First-principles data

RhAsTe (P213)
functional: PET-OMAD-S (machine-learned potential)
mean atomic volume: 19.5 Å^3/atom

Ga₂AlB₂P₅ (Cm)
functional: r2SCAN+D3(BJ)
mean atomic volume: 16.3 Å^3/atom

TiAs (P6̄m2), ε_biax = -3% in the (0001) plane
functional: r2SCAN
mean atomic volume: 16.9 Å^3/atom

B2 TiRu
functional: PBEsol
mean atomic volume: 14.1 Å^3/atom
experiment: volume 14.47 Å³/atom (diffraction)

In₂Te (Cmcm), ε_biax = -1% in the (100) plane
functional: vdW-DF-cx
mean atomic volume: 30.3 Å^3/atom

BeCuGaS3 (Cm)
functional: r2SCAN+SOC
mean atomic volume: 17.1 Å^3/atom

CoTe₅ (P2/m), pressurized to 1 GPa
functional: BEEF-vdW
mean atomic volume: 29.1 Å^3/atom

Y₂ZnPd₃ (R3̄m)
functional: MS1
mean atomic volume: 18.4 Å^3/atom